First-principles data

| Crystal | Symmetry | Theory | Result | experiment |
|---|---|---|---|---|
| tetragonal HfTaTi2N4 | No. 139 | DFT-PBEsol | density ρ 10.41 g/cm³; mean NN distance 2.160 Å; length of lattice vector a 4.340 Å; lattice constant c 8.655 Å; mean bond length between the Ta site and its 6 nearest neighbours 2.164 Å | - |
| orthorhombic CaPbHf2O6 | No. 44 | DFT-HSE06 | density ρ 8.675 g/cm³; mean NN distance 2.153 Å; length of lattice vector a 5.787 Å; b lattice parameter 8.062 Å; lattice constant c 5.746 Å; mean bond length between the Ca site and its 12 nearest neighbours 2.887 Å | - |
| monoclinic PtAl6 | No. 12 | DFT-r2SCAN | density ρ 5.498 g/cm³; mean NN distance 2.702 Å; length of lattice vector a 9.085 Å; b lattice parameter 2.892 Å; lattice constant c 8.240 Å; lattice angle β of the conventional cell 95.25 deg | - |
| rhombohedral InGaN2 | No. 166 | DFT-PBEsol | density ρ 8.077 g/cm³; mean NN distance 2.187 Å; length of lattice vector a 3.133 Å; lattice constant c 15.42 Å; mean bond length between the In site and its 6 nearest neighbours 2.290 Å | - |
| CuAu-ordered CuAlSe2 | - | DFT-r2SCAN | density ρ 4.782 g/cm³; mean NN distance 2.409 Å; length of lattice vector a 3.913 Å; lattice constant c 5.636 Å; mean bond length between the Se site and its 4 nearest neighbours 2.411 Å | CuAlSe2 (chalcopyrite, I-42d): density 4.7 g/cm³ |
| orthorhombic BaCaF4 | No. 36 | DFT-r2SCAN | density ρ 3.984 g/cm³; mean NN distance 2.287 Å; length of lattice vector a 4.384 Å; b lattice parameter 16.14 Å; lattice constant c 5.971 Å; mean bond length between the Ca site and its 6 nearest neighbours 2.238 Å | - |
| rhombohedral Mg2IrAl3 | No. 166 | DFT-r2SCAN | density ρ 5.366 g/cm³; mean NN distance 2.706 Å; length of lattice vector a 5.257 Å; lattice constant c 12.48 Å; mean bond length between the Ir site and its 6 nearest neighbours 2.575 Å | - |
| cubic HfNH | No. 216 | DFT-r2SCAN | density ρ 10.66 g/cm³; mean NN distance 2.139 Å; length of lattice vector a 4.940 Å; mean bond length between the Hf site and its 8 nearest neighbours 2.139 Å | - |
| B4AsSb3 | R3m | DFT-r2SCAN | density ρ 5.902 g/cm³; mean NN distance 2.191 Å; length of lattice vector a 3.637 Å; lattice constant c 35.61 Å; mean bond length between the B site and its 4 nearest neighbours 2.227 Å | - |
| monoclinic HgMg3Te3Se | No. 6 | DFT-r2SCAN | density ρ 4.723 g/cm³; mean NN distance 2.704 Å; length of lattice vector a 7.783 Å; b lattice parameter 4.518 Å; lattice constant c 7.786 Å; lattice angle β of the conventional cell 109.3 deg | - |
| cubic RuNiMgGa | No. 216 | DFT-r2SCAN | density ρ 7.965 g/cm³; mean NN distance 2.581 Å; length of lattice vector a 5.959 Å; mean bond length between the Mg site and its 8 nearest neighbours 2.581 Å | - |
| hexagonal RbNa5H6 | No. 189 | DFT-r2SCAN | density ρ 1.764 g/cm³; mean NN distance 2.346 Å; length of lattice vector a 6.061 Å; lattice constant c 6.112 Å; mean nearest-neighbour (NN) distance of sodium for a coordination number of 6 2.501 Å; mean nearest-neighbour (NN) distance of rubidium for a coordination number of 6 2.723 Å | - |
| tetragonal Ca4BiS2I | No. 139 | DFT-r2SCAN | density ρ 4.034 g/cm³; mean NN distance 3.031 Å; length of lattice vector a 6.113 Å; lattice constant c 12.34 Å; mean nearest-neighbour (NN) distance of sulfur for a coordination number of 6 3.067 Å | - |
| orthorhombic TiMoGe | No. 25 | DFT-r2SCAN | density ρ 7.684 g/cm³; mean NN distance 2.600 Å; length of lattice vector a 3.313 Å; b lattice parameter 4.045 Å; lattice constant c 6.981 Å; mean first-shell distance at the Mo site 2.652 Å | - |
| trigonal KIrS2 | No. 164 | DFT-r2SCAN | density ρ 6.032 g/cm³; mean NN distance 2.597 Å; length of lattice vector a 3.684 Å; lattice constant c 6.922 Å; mean bond length between the S site and its 3 nearest neighbours 2.413 Å | - |
| rhombohedral CsIO3 | No. 160 | DFT-r2SCAN | density ρ 4.960 g/cm³; mean NN distance 2.096 Å; length of lattice vector a 6.632 Å; lattice constant c 8.116 Å; mean bond length between the Cs site and its 6 nearest neighbours 3.288 Å | a = 6.605, c = 8.087 Å (296 K, diffraction); CsIO3 (phase not stated): density 4.934 g/cm³ (293 K) |
| trigonal Ru2Al3 | No. 164 | DFT-r2SCAN | density ρ 6.135 g/cm³; mean NN distance 2.495 Å; length of lattice vector a 4.188 Å; lattice constant c 5.044 Å; mean bond length between the Ru site and its 11 nearest neighbours 2.650 Å | - |
| rhombohedral SnHg2ZnTe4 | No. 160 | DFT-r2SCAN | density ρ 6.309 g/cm³; mean NN distance 2.806 Å; length of lattice vector a 4.545 Å; lattice constant c 48.37 Å; mean bond length between the Sn site and its 4 nearest neighbours 3.135 Å | - |
| monoclinic Ag4SeS3 | No. 6 | DFT-r2SCAN | density ρ 6.250 g/cm³; mean NN distance 2.465 Å; length of lattice vector a 6.657 Å; b lattice parameter 3.660 Å; lattice constant c 7.202 Å; lattice angle β of the conventional cell 113.3 deg | - |
| BaCa3Be2N4 | Amm2 | DFT-HSE06 | density ρ 3.418 g/cm³; mean NN distance 1.922 Å; length of lattice vector a 5.192 Å; b lattice parameter 5.281 Å; lattice constant c 11.75 Å; mean nearest-neighbour (NN) distance of barium for a coordination number of 5 2.641 Å | - |
| AlIn3N2PAs | P1 | DFT-r2SCAN | density ρ 5.527 g/cm³; mean NN distance 2.145 Å; length of lattice vector a 5.328 Å; b lattice parameter 5.451 Å; lattice constant c 6.386 Å; mean nearest-neighbour (NN) distance of indium for a coordination number of 2 2.213 Å | - |
| tetragonal Au2WS4 | No. 121 | r2SCAN+rVV10 | density ρ 7.186 g/cm³; mean NN distance 2.322 Å; length of lattice vector a 5.736 Å; lattice constant c 9.918 Å; mean bond length between the Au site and its 4 nearest neighbours 2.479 Å | - |
| tetragonal BaRhIrGa2 | No. 119 | DFT-r2SCAN | density ρ 9.210 g/cm³; mean NN distance 2.669 Å; length of lattice vector a 4.420 Å; lattice constant c 10.55 Å; mean bond length between the Ga site and its 4 nearest neighbours 2.476 Å | - |
| tetragonal Ga2AlP2Bi | No. 119 | DFT-r2SCAN | density ρ 5.109 g/cm³; mean NN distance 2.450 Å; length of lattice vector a 4.063 Å; lattice constant c 17.23 Å; mean bond length between the Bi site and its 4 nearest neighbours 2.655 Å | - |
| Ba3P2 | P-3m1 | DFT-PBEsol | density ρ 4.631 g/cm³; mean NN distance 3.224 Å; length of lattice vector a 5.401 Å; mean first-shell distance at the Ba site 3.299 Å | - |
| Au4SnSiS6 | Cm | DFT-r2SCAN | density ρ 6.151 g/cm³; mean NN distance 2.249 Å; length of lattice vector a 7.976 Å; b lattice parameter 12.36 Å; lattice constant c 6.171 Å; lattice angle β of the conventional cell 90.61 deg | - |
| tetragonal NiO | No. 131 | DFT-PBEsol | density ρ 6.474 g/cm³; mean NN distance 1.862 Å; length of lattice vector a 2.781 Å; lattice constant c 4.953 Å; mean bond length between the Ni site and its 4 nearest neighbours 1.862 Å | NiO (bunsenite, Fm-3m): density 6.898 g/cm³ |
| Nb4C2SnS | P-6m2 | DFT-r2SCAN | density ρ 7.618 g/cm³; mean NN distance 2.350 Å; length of lattice vector a 3.299 Å; lattice constant c 12.64 Å; mean bond length between the C site and its 6 nearest neighbours 2.203 Å | - |
| monoclinic SrCa3Se8 | No. 3 | DFT-HSE06 | density ρ 4.319 g/cm³; mean NN distance 2.623 Å; length of lattice vector a 8.570 Å; b lattice parameter 4.597 Å; lattice constant c 9.031 Å; lattice angle β of the conventional cell 114.9 deg | - |
| monoclinic ZrSnTaSe4Te2 | No. 8 | DFT-PBEsol | density ρ 6.728 g/cm³; mean NN distance 2.663 Å; length of lattice vector a 14.08 Å; b lattice parameter 3.664 Å; lattice constant c 9.602 Å; lattice angle β of the conventional cell 106.5 deg | - |
| PbFCl-type GdOCl | - | DFT-PBEsol | density ρ 6.696 g/cm³; mean NN distance 2.312 Å; length of lattice vector a 3.990 Å; lattice constant c 6.502 Å; mean bond length between the Cl site and its 8 nearest neighbours 2.801 Å | a = 3.95, c = 6.672 Å (PbFCl type) |
| cubic HfWCu4 | No. 216 | DFT-r2SCAN | density ρ 12.47 g/cm³; mean NN distance 2.576 Å; length of lattice vector a 6.898 Å; mean bond length between the Cu site and its 6 nearest neighbours 2.439 Å | - |